Computed values

crystal, symmetry, case, method, remark, result, experiment
InSe, -, two-dimensional (2D) nanosheet, PET-OMAD-S+D3(BJ) (machine-learned potential), -, average in-plane Young's modulus Y_2D 46.78 N/m, -
CsSnI2Br perovskite, "P4/mmm, no. 123", +1% uniaxial strain along [100], MS2, doubtful: the gap is so narrow that the bands may be crossed or inverted, calculated lowest direct bandgap 0.126 eV, "CsSnI2Br (alloy, Pm-3m): band gap 1.41 eV (film, 295 K, diffuse reflectance)"
ilmenite-type NiTiO3, -, "+2.4% biaxial strain in the (0001) plane, other dimensions held", PBE, -, ⟨d_NN⟩ 1.944 angstrom; minimum distance from O to its nearest neighbors 1.903 angstrom; longest O bond length in the first coordination shell 2.152 angstrom, -
AgCuNiSn, "F-43m, no. 216", +1% biaxial strain in the (001) plane, PBE, doubtful, strain perpendicular to the (001) plane -1.706 %, -
alpha-TiO, -, -, PBE, doubtful, DOS within ~0.2 eV of E_F 0.292 states/eV per atom, -
TaWMoP3, "Amm2, no. 38", +1.2% uniaxial strain along [100], PBE, -, atomic volume 15.2 Å³ per atom, -
Fe4Pd, "I4/mmm, no. 139", -, PBEsol, -, calculated bandgap 0.00 eV, -
Sr2Hg4CdIn, "R-3m, no. 166", -, PBE, -, DOS within ~0.2 eV of E_F 0.431 states/eV per atom, -
body-centered cubic Rb, -, -, r2SCAN+D3(BJ)+SOC, -, atomic volume 91.8 Å³ per atom, "volume 88.14 Å³/atom (77 K, diffraction)"
Al4P3Sb, "Amm2, no. 38", -, r2SCAN, -, atomic volume 22.5 Å³ per atom, -
BaSrMg4P4, "P-3m1, no. 164", -, PET-MAD-S 1.6 (machine-learned potential), -, atomic volume 24.2 Å³ per atom, -
MgCuPCl, I-4m2, -, PBE, -, formation energy from the elements -0.48 eV atom⁻¹, -
B1 ScN, -, at 15 GPa, PBEsol, -, calculated bandgap 0.00 eV, "ScN (rock salt, Fm-3m) at ambient pressure: band gap 1.2 eV (ARPES)"
Nb7Co6, R-3m, -1% biaxial strain in the (0001) plane, PET-MAD-S 1.6 (machine-learned potential), -, ΔE vs. the undeformed cell 2.995 meV per atom; average in-plane stress (σ_xx + σ_yy)/2 (tensile > 0) -3.418 GPa, -
Ba2SnZrO6, P4/mmm, -, rigid-ion Morse (force field), -, elastic constant C44 89.40 GPa, -
MoCrO6, "Amm2, no. 38", -, PBE, -, calculated lowest direct bandgap 2.033 eV, -
CdTe, -, -2% biaxial strain in the (001) plane, PBEsol, -, ΔE vs. the undeformed cell 3.834 meV per atom; average in-plane stress (σ_xx + σ_yy)/2 (tensile > 0) -0.848 GPa, -
M'-YTaO4, P2/c, -, PBEsol, -, a-axis length 5.105 angstrom; length of lattice vector b 5.422 angstrom; lattice constant c 5.287 angstrom; mass density 7.630 g/cm³; ⟨d_NN⟩ 1.978 angstrom; cell angle beta (conventional cell) 96.73 deg, "a = 5.295, b = 5.46, c = 5.108 Å (M' monoclinic, 300 K, P2/a setting, powder XRD, on the paper's own axes); YTaO4 (M' monoclinic, P2/c): density 7.55 g/cm³ (lightly doped phosphor)"
berndtite (SnS2), "P-3m1, no. 164", +1% biaxial strain in the (0001) plane, PBEsol+D3(BJ), -, ΔE vs. the undeformed cell 1.726 meV per atom; average in-plane stress (σ_xx + σ_yy)/2 (tensile > 0) 1.298 GPa, -
B1 ZrN, -, "-2.4% uniaxial strain along [001], other dimensions held", PBE, -, DOS within ~0.2 eV of E_F 0.324 states/eV per atom; average electron speed at the Fermi level 10.26 10⁵ m/s; ΔE vs. the undeformed cell 12.75 meV per atom; σ_uniaxial (tensile > 0) -14.34 GPa, -
GeSiO4, P21, -, PBE, -, directional harmonic mean hole mass ⟨1/m_h*⟩⁻¹ 2.551 m0, -
K2PbSnH6, P4/mmm, -, r2SCAN, -, atomic volume 17.1 Å³ per atom, -
CoPd2Ni, "P2/m, no. 10", -, EAM (force field), -, lowest q = 0 optical phonon frequency ν_opt (minus sign if imaginary) 83.15 cm⁻¹, -
CaCdPt5Zn5, "P3m1, no. 156", on the lattice of CaCdNi5Zn5, WC, -, DOS within ~0.4 eV of E_F 0.371 states/eV per atom, -
Pb2HfZrO6, P4/mmm, -, r2SCAN, -, calculated bandgap 2.88 eV, -
TiVSi4, "F222, no. 22", at 6 GPa, r2SCAN, -, DOS within ~0.2 eV of E_F 0.301 states/eV per atom, -
hexagonal BN, -, +3% uniaxial strain along [1-100], optB88-vdW, -, atomic volume 9.2 Å³ per atom, unstrained BN (P63/mmc): volume 9.04 Å³/atom (diffraction)
wurtzite MgTe, -, -, PBEsol, -, atomic volume 33.4 Å³ per atom, volume 32.42 Å³/atom (diffraction)
TiSiO4, "Cmmm, no. 65", -3% biaxial strain in the (001) plane, LDA, -, lowest q = 0 optical phonon frequency ν_opt (minus sign if imaginary) 119.0 cm⁻¹, -
antiperovskite Sc3InC, -, -, PW91, doubtful, DOS within ~0.2 eV of E_F 0.150 states/eV per atom, -
HBr phase III, Cmc21, -, HSE06@PBE, -, calculated lowest direct bandgap 5.874 eV, -
FeTaO2S2, P2/m, -, PBEsol, -, mass density 6.352 g/cm³; ⟨d_NN⟩ 2.107 angstrom; a-axis length 5.386 angstrom; length of lattice vector b 3.085 angstrom; lattice constant c 10.59 angstrom; cell angle beta (conventional cell) 98.54 deg, -